DFT results

compound	symmetry	case	functional	remark	result	lab value
In2SeS	P-6m2	-1.6% biaxial strain in the (0001) plane	PBE+D3	-	V/N 28.0 Å³/atom	-
Al2PAs	R3m	-	WC	-	directional harmonic mean hole mass ⟨1/m_h*⟩⁻¹ 0.270 m_e	-
LiNbO3	C2/m	+1.6% [100] uniaxial strain	PBEsol	doubtful	directional harmonic mean hole mass ⟨1/m_h*⟩⁻¹ 1.491 m_e	-
TlSbPBr	R3m	+0.8% biaxial strain in the (0001) plane	PBE	-	DOS near E_F (about ±0.2 eV) 0.113 states/eV per atom	-
ordered NiS0.5Se0.5	P4mm	-	LDA	-	DOS near E_F (about ±0.2 eV) 1.154 states/eV per atom; mean magnitude of the group velocity on the Fermi surface 3.196 10⁵ m/s	-
B2PN	P-4m2	-	PBE+D3	-	directional harmonic mean hole mass ⟨1/m_h*⟩⁻¹ 0.284 m_e	-
ordered Ga0.5Al0.5N	P3m1	-1.5% [1-100] uniaxial strain	MACE-MPA-0 (machine-learned potential)	-	lowest Γ-point phonon frequency excluding acoustic modes (imaginary reported as negative) 172.4 1/cm	-
NaCl-type LiBr	-	-	PET-OMAD-S (machine-learned potential)	-	V/N 19.8 Å³/atom	volume 20.81 Å³/atom (diffraction)
ordered Si0.5Sn0.5	Pmma	-	r²SCAN	doubtful: the k-mesh, or the interpolation on it, may be too coarse	DOS near E_F (about ±0.2 eV) 0.354 states/eV per atom; mean magnitude of the group velocity on the Fermi surface 10.69 10⁵ m/s	-
2H-WSSe	P63mc	+1% biaxial strain in the (0001) plane	r²SCAN	-	directional harmonic mean hole mass ⟨1/m_h*⟩⁻¹ 0.637 m_e	-
Ge7C	P3m1	shear strain of +4.5% between the [0001] and [1-100] directions	PBE	-	E_strain 5.676 meV per atom; shearing stress (τ) 1.896 GPa	-
KBiZr2O6	P4/mmm	-	PBE	without LO-TO splitting	highest phonon wavenumber at q = 0 (without LO–TO splitting) 742 1/cm	-